Within rigid-ion Morse (force field), GeSi2O6 (C2) (-0.5% biaxial strain in the (001) plane) is found to have a volume of 13.6 Å³/atom.
Within DFT (PBE), TiN (+3% uniaxial strain along [001]) is found to have a density of states within about 0.2 eV of the Fermi level of 0.438 states/eV per atom, a mean Fermi velocity of 6.804 10⁵ m/s, an energy relative to the unstrained cell of 12.64 meV/atom and a uniaxial stress, positive in tension of 13.51 GPa.
K2S (Pnma, orthorhombic) (on the lattice of Rb2S) was studied in vdW-DF-C09, where its mean electron mass equals 0.32 m_e.
Within HSE06@PBE, ZnCd2Cl6 (P-3m1, trigonal) is found to have a calculated band gap of 4.91 eV.
Within DFT-LDA, SnCdSe2 (P4/nmm, tetragonal) is found to have an energy of formation of -0.15 eV/atom.
Within HSE06@PBE, ZnMgO2 (Pmn21, orthorhombic) (+1% biaxial strain in the (001) plane) is found to have a calculated smallest direct gap of 3.660 eV. In experiments on ZnMgO2 (alloy, P63mc), the band gap is 4.5 eV (film).
Within r2SCAN+SOC, Ni7PdGe4Si4 (Pm, monoclinic) is found to have a density of states within about 0.4 eV of the Fermi level of 0.288 states/eV per atom.
HgZn2SeTe2 (P3m1) (-2.4% biaxial strain in the (0001) plane) was studied in DFT (PBEsol) (remark: without LO-TO splitting), where its top optical phonon equals 218 cm-1.
Within DFT (PBEsol), HfSiO4 (P2, monoclinic) (remark: doubtful) is found to have a hole mass (harmonic mean over directions) of 2.215 m_e.
Within rev-vdW-DF2, CdCl2-type CoCl2 (R-3m) (-1.5% biaxial strain in the (0001) plane) is found to have a lowest optical phonon at the zone centre (negative if imaginary) of 160.5 cm⁻¹.
beta-Si3N4 (P63/m) (+2.25% shear strain between [0001] and [11-20]) was studied in DFT (PBE), where its energy relative to the unstrained cell equals 1.678 meV/atom and its shear stress equals 2.249 GPa.
NiCoFe (Imm2, orthorhombic) was studied in PET-OMat-S (machine-learned potential), where its bulk modulus equals 167 GPa. Measurements on NiCoFe (alloy, Fm-3m) find a bulk modulus of 177 GPa (from single-crystal sound velocities).
Cr3Ta2Si (P63/mmc, hexagonal) was studied in DFT (PBE), where its net moment equals 0.00 μB/atom.
Within DFT-LDA, TiSe2 (P-3m1) (on the lattice of SnSe2) (remark: doubtful) is found to have a density of states within about 0.2 eV of the Fermi level of 0.326 states/eV per atom.
MgCdTe2 (P3m1) was studied in DFT (PBEsol), where its elastic constant C33 equals 63.63 GPa and its elastic constant C44 equals 10.03 GPa.
Within optB88-vdW, ZrCo3B2 (P6/mmm) is found to have a density of states within about 0.2 eV of the Fermi level of 0.527 states/eV per atom.
Al6PAs3Sb2 (Pmm2, orthorhombic) (-2.4% uniaxial strain along [010]) was studied in DFT-LDA, where its longest distance from Al to its first shell of neighbours equals 2.603 Å and its mean transverse strain equals 0.638 %.
Within PET-MAD-S 1.6 (machine-learned potential), rock-salt AlP (Fm-3m) is found to have a volume of 16.2 Å³/atom.
In3P2Sb (P3m1, trigonal) was studied in AM05, where its calculated band gap equals 0.00 eV.
trigonal BaSi2 (+3% shear strain between [11-20] and [0001]) was studied in DFT (PBE) (remark: without LO-TO splitting), where its top optical phonon equals 395 cm-1. As measured, BaSi2 (orthorhombic, Pnma) has a highest zone-centre phonon of 486 cm⁻¹ (film, Raman microscopy).
InAgCs2Br3Cl3 (Cmcm, orthorhombic) was studied in PET-OMAD-S (machine-learned potential), where its transverse speed of sound in a polycrystal equals 1.592 km/s and its elastic Debye temperature equals 169.8 K.
C49 HfSi2 (Cmcm) was studied in SCAN (remark: doubtful: it includes the strain energy of another functional's geometry), where its energy of formation equals -0.53 eV/atom.
BiTlS2 (R-3m, rhombohedral) (+0.75% biaxial strain in the (0001) plane) was studied in DFT (PBE), where its lowest optical phonon at the zone centre (negative if imaginary) equals 38.11 cm⁻¹.
Within SCAN, antiperovskite InY3C is found to have a calculated band gap of 0.00 eV.
In2NAs (P3m1, trigonal) (-0.75% biaxial strain in the (0001) plane) was studied in PET-OMat-S (machine-learned potential), where its energy relative to the unstrained cell equals 0.808 meV/atom and its mean in-plane stress, positive in tension equals -0.774 GPa.
Within HSE06@PBE, CdI2-type HfS2 (+1% uniaxial strain along [1-100]) is found to have a calculated smallest direct gap of 2.801 eV.
Ni2FeMn (I-4m2, tetragonal) was studied in PET-OMat-S (machine-learned potential), where its elastic constant C44 equals 134.6 GPa, its Poisson's ratio (Hill average) equals -0.055, its longitudinal speed of sound in a polycrystal equals 4.529 km/s, its transverse speed of sound in a polycrystal equals 3.285 km/s and its elastic Debye temperature equals 474.4 K.
A sheet of ScBiSeTe2 was studied in r2SCAN meta-GGA (remark: doubtful), where its electron affinity equals 4.96 eV.
Within DFT (PBE), ZnCdS2 (P3m1, trigonal) (+1.5% biaxial strain in the (0001) plane) is found to have a lattice constant a of 4.068 Å, a lattice constant c of 13.12 Å, a density of 4.271 g/cm³, a mean distance to the nearest neighbour of 2.436 Å, a shortest distance from S to its first shell of neighbours of 2.354 Å and a longest distance from S to its first shell of neighbours of 2.563 Å.
Within PET-OMAD-S (machine-learned potential), KNaO (F-43m) (at 5 GPa) is found to have a volume of 16.2 Å³/atom.
Bi5Sb3S12 (Pm, monoclinic) was studied in PET-OMAD-S (machine-learned potential) (remark: without LO-TO splitting), where its top optical phonon equals 297 cm-1.
hexagonal CdSe was studied in DFT (PBE), where its lattice constant a equals 4.383 Å, its lattice constant c equals 7.154 Å, its density equals 5.340 g/cm³ and its mean distance to the nearest neighbour equals 2.682 Å. In experiments on it, a = 6.05 Å and the density is 5.653 g/cm³.